{"formula": "CdLaYAl", "sg": "F-43m", "xc": "PBEsol", "wavenumber of the lowest-lying optical phonon at the Brillouin zone centre (negative if imaginary) [1/cm]": 99.63, "λ": 0.447, "electronic mean free path at T = 300 K [nm]": 4.028}
{"formula": "MnTe", "sg": "No. 36", "xc": "MN15-L", "calculated electronic band gap [eV]": 1.86, "expt.": "MnTe (P63/mmc): band gap = 1.3 eV (roughly, an indirect gap, at liquid-helium temperature, on a bulk sample)"}